Mg2Co2Ge (magnesium cobalt germanide) (P4/mbm) was studied in HSE, where its mean density of states in a window of roughly ±0.2 eV centred on E_F equals 0.254 states/eV per atom, its spin polarization near the Fermi level equals -7.84 % and its max. atomic spin moment m_s equals 1.867 μ_B.

Tl2Te5 (C2/m) was studied in BLYP, where its mean density of states in a window of roughly ±0.2 eV centred on E_F equals 0.366 states/eV per atom.

Within BEEF-vdW, the Zn-Cd-Bi compound Zn3CdBi (P21/m) is found to have a mean density of states in a window of roughly ±0.2 eV centred on E_F of 0.379 states/eV per atom.

Within GGA-PBEsol, CaMgCu2P2 (P-3m1) is found to have a mean density of states in a window of roughly ±0.2 eV centred on E_F of 0.084 states/eV per atom.

the Sr-Rh-Ni compound Sr2Rh2Ni (Immm) was studied in vdW-DF3-opt2, where its mean density of states in a window of roughly ±0.2 eV centred on E_F equals 0.946 states/eV per atom.

Within LAK, Heusler NbCo2Al (Fm-3m) is found to have a mean density of states in a window of roughly ±0.2 eV centred on E_F of 0.205 states/eV per atom, a Fermi velocity averaged over the Fermi surface of 4.480 10⁵ m/s, a spin polarization near the Fermi level of 96.27 % and a max. atomic spin moment m_s of 1.368 μ_B. Experimentally, NbCo2Al (Fm-3m) has an ordered moment of 0.67 μB (for Co).

Sc2TaC2 (scandium tantalum carbide) (C2/c) ((001)-plane biaxial strain: -3%, cell clamped out of plane) was studied in r²SCAN-L, where its mean density of states in a window of roughly ±0.2 eV centred on E_F equals 0.348 states/eV per atom.

Ta (Pm-3n) was studied in mTASK, where its mean density of states in a window of roughly ±0.2 eV centred on E_F equals 0.629 states/eV per atom.

the Fe-Ir-Ga compound FeIr3Ga2 (P4/mmm) (biaxial ε_∥ = +1%, (110) plane) was studied in GGA-PBEsol, where its mean density of states in a window of roughly ±0.2 eV centred on E_F equals 0.497 states/eV per atom, its spin polarization near the Fermi level equals -49.57 %, its max. atomic spin moment m_s equals 3.027 μ_B, its strain energy equals 3.151 meV atom⁻¹ and its average in-plane normal stress (+ tensile, − compressive) equals 3.802 GPa.

Within rev-vdW-DF2, Zr2S (zirconium sulfide) (P63/mmc) (under 5 GPa pressure) is found to have a mean density of states in a window of roughly ±0.2 eV centred on E_F of 0.422 states/eV per atom.

the Mg-La-Sc compound Mg3LaSc2 (P4/mmm) was studied in vdW-DF-cx, where its mean density of states in a window of roughly ±0.2 eV centred on E_F equals 1.131 states/eV per atom.

HfTi3Bi2P2 (hafnium titanium bismuth phosphide) (P3m1) was studied in SCAN+rVV10, where its mean density of states in a window of roughly ±0.2 eV centred on E_F equals 0.328 states/eV per atom.

Within HISS, the Ta-Pd compound Ta4Pd (I4/m) is found to have a mean density of states in a window of roughly ±0.2 eV centred on E_F of 0.607 states/eV per atom.

PbGeSi (P-3m1) (cell parameters taken from SnGeSi) was studied in MS2, where its mean density of states in a window of roughly ±0.2 eV centred on E_F equals 0.366 states/eV per atom.

Within r²SCAN, CaMgSb (I4/mmm) (-3% uniaxial strain along [001], other dimensions held) is found to have a mean density of states in a window of roughly ±0.2 eV centred on E_F of 0.210 states/eV per atom, a strain energy of 8.197 meV atom⁻¹ and a uniaxial stress (+ tensile, − compressive) of -3.350 GPa.

Within mBEEF, YSc2InAs (P4/mmm) is found to have a mean density of states in a window of roughly ±0.2 eV centred on E_F of 0.501 states/eV per atom.

Within mBEEF, the Pd-Cu-Ga compound Pd2CuGa (P4/mmm) is found to have a mean density of states in a window of roughly ±0.2 eV centred on E_F of 0.182 states/eV per atom and a Fermi velocity averaged over the Fermi surface of 6.512 10⁵ m/s.

Within r²SCAN, the Pt-Pd-Ni compound PtPd3Ni4 (I4/mmm) ((001)-plane biaxial strain: +3%, cell clamped out of plane) is found to have a mean density of states in a window of roughly ±0.2 eV centred on E_F of 1.232 states/eV per atom, a spin polarization near the Fermi level of -77.72 % and a max. atomic spin moment m_s of 0.946 μ_B.

Within MGGAC, the La-Rh-Cu-Au compound La4Rh2Cu3Au (Cm) (biaxial ε_∥ = +2%, (001) plane) is found to have a mean density of states in a window of roughly ±0.2 eV centred on E_F of 0.613 states/eV per atom.

HfCrN (hafnium chromium nitride) (P4/nmm) ([001] axis strained uniaxially by -1%) was studied in rev-vdW-DF2, where its mean density of states in a window of roughly ±0.2 eV centred on E_F equals 0.542 states/eV per atom.

Within rSCAN, the Ni-Cu compound NiCu (Pm-3m) is found to have a mean density of states in a window of roughly ±0.2 eV centred on E_F of 1.397 states/eV per atom, a Fermi velocity averaged over the Fermi surface of 2.011 10⁵ m/s, a spin polarization near the Fermi level of -71.40 % and a max. atomic spin moment m_s of 0.260 μ_B.

the Hf-Ni compound HfNi3 (Pmmn) (cell parameters taken from NbNi3) was studied in r²SCAN, where its mean density of states in a window of roughly ±0.2 eV centred on E_F equals 0.450 states/eV per atom, its Hill shear modulus equals 87.91 GPa, its VRH Young's modulus equals 235.5 GPa, its Poisson's ratio (Hill) equals 0.339, its polycrystalline P-wave velocity equals 5.438 km s⁻¹ and its transverse elastic wave velocity in the polycrystal equals 2.681 km s⁻¹.

the Mg-Hf-Pt-Zn compound MgHf2Pt4Zn (R-3m) ([0001] axis strained uniaxially by +1.2%) was studied in GGA-PBEsol, where its mean density of states in a window of roughly ±0.2 eV centred on E_F equals 0.494 states/eV per atom, its strain energy equals 1.168 meV atom⁻¹ and its uniaxial stress (+ tensile, − compressive) equals 1.739 GPa.

the Pt-Cu-Al compound Pt4Cu3Al (I4/mmm) (biaxial ε_∥ = +2%, (001) plane) was studied in OFR2, where its mean density of states in a window of roughly ±0.2 eV centred on E_F equals 0.358 states/eV per atom.

the Ru-Ir compound Ru7Ir3 (P-6m2) was studied in r²SCAN, where its mean density of states in a window of roughly ±0.2 eV centred on E_F equals 0.756 states/eV per atom.

Within HSE, Sn4C2TeSe (P-6m2) (under 6 GPa pressure) (remark: doubtful) is found to have a mean density of states in a window of roughly ±0.2 eV centred on E_F of 0.281 states/eV per atom.

Ca2Ir4InGe3 (calcium iridium indium germanide) (P-4m2) ([001] axis strained uniaxially by -1.2%) was studied in HSE, where its mean density of states in a window of roughly ±0.2 eV centred on E_F equals 0.330 states/eV per atom, its strain energy equals 0.478 meV atom⁻¹ and its uniaxial stress (+ tensile, − compressive) equals -1.115 GPa.

Within GGA-PBEsol, Na2Hg2CaBi2 (R-3m) is found to have a mean density of states in a window of roughly ±0.2 eV centred on E_F of 0.344 states/eV per atom.

the Sr-Ag compound SrAg3 (P63/mmc) was studied in r²SCAN (remark: doubtful), where its mean density of states in a window of roughly ±0.2 eV centred on E_F equals 0.301 states/eV per atom.

Within r²SCAN, the Ag-Pd-Sn compound Ag2PdSn (P3m1) is found to have a mean density of states in a window of roughly ±0.2 eV centred on E_F of 0.304 states/eV per atom.

the Mg-Ni-In compound Mg5NiIn (P4/mmm) (biaxial ε_∥ = -0.75%, (001) plane) was studied in GGA-PBEsol, where its mean density of states in a window of roughly ±0.2 eV centred on E_F equals 0.399 states/eV per atom and its average in-plane normal stress (+ tensile, − compressive) equals -0.301 GPa.

Within N12, the Hf-Co-Ga compound HfCoGa2 (Cmcm) (biaxial ε_∥ = -1%, (100) plane) is found to have a mean density of states in a window of roughly ±0.2 eV centred on E_F of 0.488 states/eV per atom.